ScInN2 in P4/mmm | DFT (PBEsol) | elastic constant C13: 127.4 GPa | elastic constant C33: 308.9 GPa | elastic constant C44: 130.1 GPa
YSc2InN4 in P4mm | DFT (PBE) | elastic constant C13: 110.3 GPa | elastic constant C33: 244.1 GPa | elastic constant C44: 122.7 GPa
SnZnS2 in R3m | rev-vdW-DF2 | elastic constant C13: 9.60 GPa | elastic constant C33: 28.52 GPa | elastic constant C44: 7.94 GPa | Poisson's ratio (Hill average): 0.268
GaIn2AlO6 in R3 | DFT (PBEsol) | elastic constant C13: 118.1 GPa | elastic constant C33: 292.0 GPa | elastic constant C44: 74.64 GPa | Poisson's ratio (Hill average): 0.314 | longitudinal speed of sound in a polycrystal: 6.853 km/s | transverse speed of sound in a polycrystal: 3.572 km/s
WP in P-6m2 | DFT (PBE) | elastic constant C13: 172.5 GPa | elastic constant C33: 513.9 GPa | elastic constant C44: 173.9 GPa
SnSi4C5 in P3m1 | GFN1-xTB (tight binding) | elastic constant C13: 81.54 GPa | elastic constant C33: 421.4 GPa | elastic constant C44: 92.50 GPa
InGaAlP3 in P3m1 | DFT (PBE) | elastic constant C13: 36.15 GPa | elastic constant C33: 146.4 GPa | elastic constant C44: 36.13 GPa | Poisson's ratio (Hill average): 0.258 | Vickers hardness (empirical estimate): 6.221 GPa | longitudinal speed of sound in a polycrystal: 5.829 km/s
CdHgBr4 in P-4m2 | DFT-LDA | elastic constant C13: 17.55 GPa | elastic constant C33: 20.05 GPa | elastic constant C44: 6.52 GPa
BeZnS2 in I-42d | DFT (PBE) | elastic constant C13: 59.08 GPa | elastic constant C33: 117.7 GPa | elastic constant C44: 60.54 GPa | Poisson's ratio (Hill average): 0.256 | longitudinal speed of sound in a polycrystal: 6.515 km/s | transverse speed of sound in a polycrystal: 3.730 km/s
K6O2BrI in P4/mmm | DFT (PBE) | elastic constant C13: 8.55 GPa | elastic constant C33: 39.49 GPa | elastic constant C44: 10.93 GPa
HfSi5N8 in R-3m | DFT (PBEsol) | elastic constant C13: 119.6 GPa | elastic constant C33: 538.1 GPa | elastic constant C44: 180.4 GPa | Poisson's ratio (Hill average): 0.212 | longitudinal speed of sound in a polycrystal: 9.695 km/s | transverse speed of sound in a polycrystal: 5.863 km/s
1T-PtSe2 in P-3m1 | PBE+D3(BJ) | elastic constant C13: 42.91 GPa | elastic constant C33: 61.68 GPa | elastic constant C44: 45.07 GPa | Poisson's ratio (Hill average): 0.242 [measured: PtSe2 (layered, P-3m1): C33 31.8 GPa (film, low-frequency Raman and coherent phonon spectroscopy)]
rutile HfO2 | DFT (PBE) | elastic constant C13: 144.3 GPa | elastic constant C33: 466.4 GPa | elastic constant C44: 104.2 GPa | transverse speed of sound in a polycrystal: 3.373 km/s | elastic Debye temperature: 480.2 K [measured: HfO2 (P21/c): Debye temperature 484 K (polycrystal, from elastic constants, from sonic-resonance elastic moduli)]
AgCd in P-6m2 | r2SCAN meta-GGA | elastic constant C13: 66.59 GPa | elastic constant C33: 147.4 GPa | elastic constant C44: 31.24 GPa | Poisson's ratio (Hill average): 0.370 | longitudinal speed of sound in a polycrystal: 3.430 km/s | transverse speed of sound in a polycrystal: 1.556 km/s
TaNbP2 in P-6m2 | DFT (PBEsol) | elastic constant C13: 173.7 GPa | elastic constant C33: 256.6 GPa | elastic constant C44: 104.7 GPa | Poisson's ratio (Hill average): 0.347 | longitudinal speed of sound in a polycrystal: 5.632 km/s | transverse speed of sound in a polycrystal: 2.727 km/s
In3ScN4 in P3m1, in the In3AlN4 lattice | DFT (PBEsol) | elastic constant C13: 139.7 GPa | elastic constant C33: 251.2 GPa | elastic constant C44: 38.36 GPa | Poisson's ratio (Hill average): 0.384 | longitudinal speed of sound in a polycrystal: 6.116 km/s | transverse speed of sound in a polycrystal: 2.650 km/s
WMoS2Se2 in P-6m2 | GFN1-xTB (tight binding) (remark: doubtful: it relaxed to a cell whose proportions differ from the given one's by over 8%) | elastic constant C13: 10.71 GPa | elastic constant C33: 90.43 GPa | elastic constant C44: 11.97 GPa
Al3P2As in P3m1 | DFT-LDA | elastic constant C13: 45.52 GPa | elastic constant C33: 163.6 GPa | elastic constant C44: 39.74 GPa
GaAsP2Se6 in R3 | rVV10 | elastic constant C13: 10.43 GPa | elastic constant C33: 27.58 GPa | elastic constant C44: 8.53 GPa | Poisson's ratio (Hill average): 0.369
Rb4PtPd in R-3m | DFT (PBEsol) | elastic constant C13: 9.92 GPa | elastic constant C33: 19.07 GPa | elastic constant C44: 7.34 GPa | Poisson's ratio (Hill average): 0.301 | longitudinal speed of sound in a polycrystal: 2.178 km/s | transverse speed of sound in a polycrystal: 1.162 km/s
ZrSSe in P3m1 | PBE+D3(BJ) | elastic constant C13: 9.85 GPa | elastic constant C33: 49.23 GPa | elastic constant C44: 13.98 GPa | Poisson's ratio (Hill average): 0.214
ScBi2AlO6 in R3 | vdW-DF-C09 | elastic constant C13: 108.8 GPa | elastic constant C33: 163.9 GPa | elastic constant C44: 58.03 GPa | Poisson's ratio (Hill average): 0.334 | longitudinal speed of sound in a polycrystal: 5.539 km/s | transverse speed of sound in a polycrystal: 2.763 km/s
MgHgS2 in R3m | DFT (PBEsol) | elastic constant C13: 40.81 GPa | elastic constant C33: 86.37 GPa | elastic constant C44: 14.05 GPa | Poisson's ratio (Hill average): 0.372 | longitudinal speed of sound in a polycrystal: 3.997 km/s | transverse speed of sound in a polycrystal: 1.804 km/s
LaScAl2O6 in P-3m1 | DFT (PBEsol) | elastic constant C13: 154.3 GPa | elastic constant C33: 276.7 GPa | elastic constant C44: 119.2 GPa | Poisson's ratio (Hill average): 0.326 | longitudinal speed of sound in a polycrystal: 7.548 km/s | transverse speed of sound in a polycrystal: 3.834 km/s
SnSiC2 in P63mc | DFT (PBEsol) | elastic constant C13: 64.77 GPa | elastic constant C33: 416.9 GPa | elastic constant C44: 90.46 GPa
Sn2CGe in P-4m2 | DFT (PBEsol) | elastic constant C13: 57.96 GPa | elastic constant C33: 120.1 GPa | elastic constant C44: 50.20 GPa
VTaC2 in P4/mmm | r2SCAN meta-GGA | elastic constant C13: 126.8 GPa | elastic constant C33: 714.2 GPa | elastic constant C44: 196.8 GPa | Poisson's ratio (Hill average): 0.214 | longitudinal speed of sound in a polycrystal: 7.773 km/s | transverse speed of sound in a polycrystal: 4.686 km/s
Sc2GaN3 in I4/mmm | DFT (PBEsol) | elastic constant C13: 137.2 GPa | elastic constant C33: 367.0 GPa | elastic constant C44: 153.3 GPa | Poisson's ratio (Hill average): 0.221 | longitudinal speed of sound in a polycrystal: 8.784 km/s | transverse speed of sound in a polycrystal: 5.255 km/s
ScY2AlN4 in P-42m | DFT (PBE) | elastic constant C13: 118.5 GPa | elastic constant C33: 142.0 GPa | elastic constant C44: 53.20 GPa | Poisson's ratio (Hill average): 0.368 | longitudinal speed of sound in a polycrystal: 6.597 km/s | transverse speed of sound in a polycrystal: 3.015 km/s
TiGe3C4 in P3m1 | GFN1-xTB (tight binding) | elastic constant C13: 86.48 GPa | elastic constant C33: 275.6 GPa | elastic constant C44: 57.88 GPa
HfSiC2 in P63mc | DFT (PBEsol) | elastic constant C13: 127.8 GPa | elastic constant C33: 266.2 GPa | elastic constant C44: 29.95 GPa | Poisson's ratio (Hill average): 0.354 | longitudinal speed of sound in a polycrystal: 5.809 km/s | transverse speed of sound in a polycrystal: 2.763 km/s
CuAu-I ordered InGaAs2 in P-4m2 | PBE+D3 (remark: doubtful) | elastic constant C13: 43.50 GPa | elastic constant C33: 87.18 GPa | elastic constant C44: 40.23 GPa